According to r2SCAN+rVV10, rutile germanium dioxide (P4_2/mnm) has a rigidity modulus μ of the isotropic aggregate of 150 GPa, a Young's modulus (isotropic average) of 376 GPa, an isotropic Poisson's ratio of 0.258, an elastic constant C11 of 336 GPa, an elastic constant C12 of 199 GPa and an elastic constant C13 of 183 GPa. When it is measured, the shear modulus is 150 GPa (tetragonal, isotropic average), the Young's modulus is 378 GPa (tetragonal, isotropic average), the Poisson's ratio is 0.256 (rutile, 293 K, Hill average of single-crystal elastic constants, ultrasonic pulse), the C11 is 337.2 GPa (single crystal, ultrasonics), the C12 is 188.2 GPa (rutile structure, 298 K) and the C13 is 187.4 GPa (rutile structure, 298 K). At the BLYP level, manganese tetraboride (MnB4) (P2_1/c) shows a rigidity modulus μ of the isotropic aggregate of 220 GPa, a Young's modulus (isotropic average) of 507 GPa, an isotropic Poisson's ratio of 0.151, an elastic constant C11 of 468 GPa, an elastic constant C12 of 73.2 GPa and an elastic constant C13 of 77.3 GPa. According to B3LYP, tetragonal barium molybdate has a rigidity modulus μ of the isotropic aggregate of 24.6 GPa, a Young's modulus (isotropic average) of 64.3 GPa, an isotropic Poisson's ratio of 0.310, an elastic constant C11 of 89.8 GPa, an elastic constant C12 of 46.2 GPa and an elastic constant C13 of 39.3 GPa. At the LDA level, α-lanthanum shows a rigidity modulus μ of the isotropic aggregate of 20.4 GPa, a Young's modulus (isotropic average) of 49.9 GPa, an isotropic Poisson's ratio of 0.224, an elastic constant C11 of 60.4 GPa, an elastic constant C12 of 20.8 GPa and an elastic constant C13 of 9.9 GPa. Measurements on La (P63/mmc) find a shear modulus of 14.9 GPa (dhcp), a Young's modulus of 38.4 GPa (low reliability) and a Poisson's ratio of 0.288 (A3 (hexagonal)). According to LDA, β-HfB2O5 has a rigidity modulus μ of the isotropic aggregate of 151 GPa, a Young's modulus (isotropic average) of 376 GPa, an isotropic Poisson's ratio of 0.246, an elastic constant C11 of 425 GPa, an elastic constant C12 of 156 GPa and an elastic constant C13 of 118 GPa. At the rev-vdW-DF2 level, Cr3Si (Pm-3n) shows a rigidity modulus μ of the isotropic aggregate of 157 GPa, a Young's modulus (isotropic average) of 390 GPa, an isotropic Poisson's ratio of 0.245, an elastic constant C11 of 494 GPa, an elastic constant C12 of 135 GPa and an elastic constant C13 of 135 GPa. Measurements on it find a shear modulus of 137 GPa, a Young's modulus of 351 GPa, a Poisson's ratio of 0.286, a C11 of 416 GPa and a C12 of 98.7 GPa. According to AM05, C15 CaAl2 has a rigidity modulus μ of the isotropic aggregate of 45.3 GPa, a Young's modulus (isotropic average) of 109 GPa, an isotropic Poisson's ratio of 0.203, an elastic constant C11 of 122 GPa, an elastic constant C12 of 30.6 GPa and an elastic constant C13 of 30.6 GPa. Experimentally, it has a Young's modulus of 85.5 GPa (nanoindentation) and a C11 of 97 GPa. At the vdW-DF-cx level, lithium lutetium fluoride (LiLuF4) (I4_1/a) shows a rigidity modulus μ of the isotropic aggregate of 33.0 GPa, a Young's modulus (isotropic average) of 87.8 GPa, an isotropic Poisson's ratio of 0.330, an elastic constant C11 of 129 GPa, an elastic constant C12 of 53.4 GPa and an elastic constant C13 of 62.1 GPa. At the rev-vdW-DF2 level, diaspore (aluminum oxyhydroxide) (Pnma) shows a rigidity modulus μ of the isotropic aggregate of 117 GPa, a Young's modulus (isotropic average) of 279 GPa, an isotropic Poisson's ratio of 0.196, an elastic constant C11 of 330 GPa, an elastic constant C12 of 89.3 GPa and an elastic constant C13 of 76.6 GPa. Measurements on it find a shear modulus of 117.2 GPa (by Brillouin spectroscopy, on a single crystal). According to r2SCAN+D4, B3 aluminum phosphide has a rigidity modulus μ of the isotropic aggregate of 51.7 GPa, a Young's modulus (isotropic average) of 131 GPa, an isotropic Poisson's ratio of 0.264, an elastic constant C11 of 139 GPa, an elastic constant C12 of 68.9 GPa and an elastic constant C13 of 68.9 GPa. At the PBEsol level, MnV2O4 (Fd-3m) shows a rigidity modulus μ of the isotropic aggregate of 37.4 GPa, a Young's modulus (isotropic average) of 105 GPa, an isotropic Poisson's ratio of 0.401, an elastic constant C11 of 233 GPa, an elastic constant C12 of 150 GPa and an elastic constant C13 of 150 GPa. At the vdW-DF3-opt2 level, chalcopyrite copper indium diselenide shows a rigidity modulus μ of the isotropic aggregate of 20.5 GPa, a Young's modulus (isotropic average) of 55.0 GPa, an isotropic Poisson's ratio of 0.341, an elastic constant C11 of 73.4 GPa, an elastic constant C12 of 49.7 GPa and an elastic constant C13 of 49.8 GPa. As measured, CuInSe2 (I-42d) has a shear modulus of 21.81 GPa (polycrystal, 295 K, from pulse-echo speeds of sound), a Young's modulus of 68.8 GPa (chalcopyrite, ultrasound) and a Poisson's ratio of 0.35 (polycrystal, 295 K, from pulse-echo speeds of sound).